Formula & Symmetry & Case & Method & E$_{vac}$ − E$_{VBM}$ [eV] & expt. \\
\hline
dipotassium monosulfide (K$_{2}$S) & Fm$\bar{3}$m & (111) face, film thickness 12.7 Å & r²SCAN & 3.33 & - \\
Ga2AlAs2Sb & Imm2 & (010) surface, 10.3 Å film & HSEsol & 5.22 & - \\
scheelite lanthanum orthoniobate & - & (001) face, film thickness 8.6 Å & vdW-DF2 & 7.00 & - \\
ZrO2 & P42/nmc & (101) surface, 8.8 Å film & LDA & 6.93 & - \\
Mg3SSeTe & P3m1 & (11-20) surface, 6.4 Å film & GGA-PBEsol & 5.69 & - \\
trigonal lithium metaniobate & - & (11$\bar{2}$0) face, film thickness 7.8 Å & GGA-PBE & 7.19 & - \\
tetragonal hafnium(IV) oxide & - & (100) face, film thickness 5.4 Å & revPBE & 4.50 & - \\
In$_{2}$AlAs$_{3}$ & I$\bar{4}$m2 & (100) face, film thickness 6.4 Å & HSE06@PBE & 5.35 & - \\
potassium yttrium tetrafluoride (KYF$_{4}$) & - & thin (11$\bar{2}$0)-oriented layer, ~8 Å thick, indexed on the ordered crystal's axes, outermost K replaced by Na & HSE06@PBE & 9.75 & - \\
Al$_{3}$As$_{2}$Sb & P3m1 & (11$\bar{2}$0) face, film thickness 6.2 Å & HSE06@PBE & 5.48 & - \\
chromium thiobromide (CrSBr) & Pmmn & 2D sheet, 2 layers thick & HSE06 & 6.93 & - \\
Li$_{3}$PS$_{2}$Se$_{2}$ & P$\bar{4}$2$_{1}$m & (100) face, film thickness 15.4 Å & LDA & 5.88 & - \\
InGaO$_{3}$ & R$\bar{3}$ & (0001) face, film thickness 14.3 Å & GGA-PBE & 6.11 & - \\
hexagonal cadmium(II) telluride & - & (10$\bar{1}$0) face, film thickness 16.2 Å & r²SCAN & 5.54 & CdTe (F-43m): ionisation energy 5.9 eV (sum of gap and electron affinity) \\
BiSbSe2Te & - & sheet & PBE+D3(BJ) & 5.62 & - \\
BiSbTe$_{3}$ & P2/m & 2D sheet, 2 layers thick & SCAN & 4.90 & - \\
2H-stannic sulfide & P$\bar{3}$m1 & 2D sheet, 3 layers thick & r2SCAN+D3(BJ) & 7.07 & SnS2 (P-3m1): ionisation energy 6.44 eV (single crystal, 300 K, slight surface contamination, possible band bending, XPS) \\
SiSn & Amm2 & (010) face, 10.7 Å slab, dangling bonds saturated with H & r2SCAN+D3(BJ) & 4.26 & - \\
Sb2Se3 & Pnma & sheet, 2 layers & r2SCAN+D4 & 5.26 & Sb2Se3 (orthorhombic, Pbnm setting, Pnma): ionisation energy 5.13 eV ((100) face, XPS valence band edge and secondary electron cut-off) \\
β-indium(II) selenide & P6$_{3}$/mmc & 2D sheet, 3 layers thick & HSE06@PBE & 5.86 & - \\
calcium difluoride (CaF$_{2}$) & - & thin (010)-oriented layer, t ≈ 7 Å, outermost F atoms replaced with Br & PBEsol+D3(BJ) & 7.50 & - \\
galena (lead monosulfide) & - & (001) face, film thickness 14.7 Å & r²SCAN & 4.34 & PbS (Fm-3m): ionisation energy 5 eV (photoemission threshold) \\
karrooite (magnesium dititanate) & - & (001) face, film thickness 10.0 Å & GGA-PBEsol & 6.12 & - \\
2H-LiNbS$_{2}$ & P6$_{3}$/mmc & (11$\bar{2}$0) face, film thickness 6.7 Å & LDA & 4.15 & - \\